BiTe2 (C2/m), sheet, 3 layers
functional: PBEsol+D3(BJ)
hole mass (harmonic mean over directions): 0.131 m_e

PdZn8 (I4/mmm)
functional: HSE
density of states within about 0.2 eV of the Fermi level: 0.176 states/eV per atom

Fe3GaSi2 (P6/mmm), neutral C interstitial, 36-atom cell, from the pure elements
functional: r²SCAN
formation energy: 2.57 eV

Sn2Pt2SSe7 (P1)
functional: TASK
computed widest gap near the Fermi level: 0.937 eV
computed gap between filled and empty levels: 0.937 eV

famatinite-type InGa3P4 (I-42m), P(Ga)^{0} center (site 1 of 2), 32-atom cell, from the pure elements
functional: GGA-PBEsol
formation energy: 2.51 eV

cubic CsCdCl3 (Pm-3m)
functional: LDA
computed band gap: 1.47 eV
measured: CsCdCl3 (P63/mmc): optical gap 4.75 eV (optical absorption)

IrAsTe (Pca21)
functional: rev-vdW-DF2
electron effective mass: 0.79 electron masses

RhNi3 (Pm-3m), (111) surface, 8.2 Å film
functional: r²SCAN
remark: doubtful
density of states within about 0.2 eV of the Fermi level: 1.162 states/eV per atom

BaSrAl4 (F-43m), neutral Ba vacancy, 24-atom cell, from the pure elements
functional: r²SCAN
formation energy: 1.99 eV

CuInTe2 (I-42d), Cd(In) center, 1 in 8
functional: r²SCAN
remark: doubtful: the k-mesh, or the interpolation on it, may be too coarse
lattice constant a: 6.250 Å
lattice constant c: 12.39 Å

SrGaAlS4 (P4/nbm), (101) surface, 9.2 Å film
functional: HSE
ionization energy: 6.70 eV

Na (Im-3m)
functional: GGA-PBEsol
volume: 36.3 Å³ per atom
measured: volume 39.49 Å³/atom (293 K, diffraction)